In3GaSe3S (P3m1), +2% (0001) biaxial strain | r²SCAN+D3(BJ) | volume 28.3 Å³/atom
ZB gallium arsenide | CHGNet 0.3.0+D3(BJ) (machine-learned potential) | volume 22.4 Å³/atom; vs experimental value: volume 22.59 Å³/atom (diffraction)